DFT results

formula	symmetry	system	theory	remark	maximum zone-center phonon frequency (no LO-TO splitting) [cm^-1]	measured
scheelite-type BaMoO4	-	biaxially strained by +1.5% in the (001) plane, cell otherwise fixed	DFT (PBEsol)	without LO-TO splitting	885	unstrained BaMoO4 (I41/a): highest zone-centre phonon = 892 cm⁻¹ (spontaneous Raman)
BeCd3Se2Te2	Pmm2	at the lattice parameters of BeMg3Se2Te2	DFT (r2SCAN)	without LO-TO splitting	454	-
wurtzite CdO	-	biaxially strained by +4.5% in the (10-10) plane, cell otherwise fixed	DFT (PBEsol)	without LO-TO splitting	394	unstrained CdO (rocksalt, Fm-3m): highest zone-centre phonon = 262 cm⁻¹ (infrared measurements)
La2InFeO6	R-3	-	hybrid DFT (HSE06)	not the ground state; without LO-TO splitting	678	-